First-principles data

Zn3CdMg2O6 (Cm, monoclinic) was studied in PBEsol, where its computed largest E_g near the Fermi energy equals 1.135 eV and its computed energy of the lowest unoccupied state relative to the highest occupied state equals 1.135 eV.
MgZn3O4 (P3m1) was studied in PBEsol+D3(BJ), where its computed energy gap equals 1.23 eV. When MgZn3O4 (alloy, P63mc) is measured, the band gap is 3.83 eV (film, optical absorption).
The (101) surface plane of BiSc2O4Br (P4/mmm, tetragonal) (thickness t = 10.8 Å) was studied in MACE-MPA-0 (machine-learned potential), where its surface energy σ equals 0.39 J/m².
The (110) surface plane of zinc-blende BiGa (F-43m, cubic) (thickness t = 13.4 Å) was studied in PBEsol, where its average nearest-neighbour interatomic distance equals 2.730 angstrom, its film thickness (nucleus to nucleus) equals 11.78 angstrom and its minimum nearest-neighbour distance equals 2.716 angstrom.
A neutral Pd vacancy (next to 2 Ge, 4 Pt and 4 Si) in Pd2Pt2GeSi3 (Pm) (32-atom cell, from the pure elements) was studied in PET-OMAD-S (machine-learned potential), where its E_f equals 1.59 eV.
Within PBEsol, V_Si× in TiHfGe2Si2 (F222, orthorhombic) (36-site supercell) is found to have an electronic density of states near the Fermi level (within about 0.4 eV) of 0.441 states/eV per atom.
A thin film exposing the (110) face of PtNi (thickness ≈ 8 Å, indexed as {100} in the underlying cubic cell) was studied in PBE, where its computed energy gap equals 0.00 eV.
Ga2LaYO6 (R32) was studied in LAK (remark: doubtful), where its hole effective mass (harmonic mean over directions) equals 1.681 mₑ.
A sheet of In2BrCl was studied in rSCAN (remark: doubtful: it includes the strain energy of another functional's geometry), where its alloy formation energy referenced to the corresponding InCl and InBr sheets equals 8.543 meV atom⁻¹.
Nb3CN2 (I4/mmm, tetragonal) was studied in PET-OMat-S (machine-learned potential), where its ΔH_f equals -0.83 eV per atom.
Within RPBE, V_Mo× in MoHfN2 (P-6m2, hexagonal) (relative to the pure elements, supercell of 32 atoms) (remark: doubtful: it includes the strain energy of another functional's geometry) is found to have an E_f of -0.54 eV.
InAlGaP3 (P3m1, trigonal) was studied in r²SCAN+D3(BJ)-ATM, where its cell volume per atom equals 21.9 Å³/atom.
The (110) surface plane of Cu3AgO2 (Cmce, orthorhombic) (thickness t = 8.8 Å) was studied in PBEsol+U+D3 (remark: doubtful: the cells may differ in a second way, such as a distortion that only some of them made, so their differences needn't come from the stated change), where its electron affinity χ equals 4.77 eV.
Within HSE06, V_O× (next to 1 Si) in TiMg2SiO6 (Cm, monoclinic) (30-site supercell) is found to have a computed energy of the lowest unoccupied state relative to the highest occupied state of 1.923 eV.
Cu substituting for Zn in Ti2PdZn (P4mm) (1 in 8) was studied in PBE, where its a-axis length equals 3.190 angstrom, its c equals 6.147 angstrom, its average nearest-neighbor distance at the 14-coordinate dopant site equals 2.882 angstrom and its ΔV/V (per-atom volumes) equals -0.476 %.
A sheet of alpha-SnO (P4/nmm) (3 layers) was studied in PBEsol, where its computed energy gap equals 0.45 eV. Experimentally, SnO (P4/nmm) has an optical gap of 4.2 eV (nanostructure, 1 layer, electron energy-loss onset).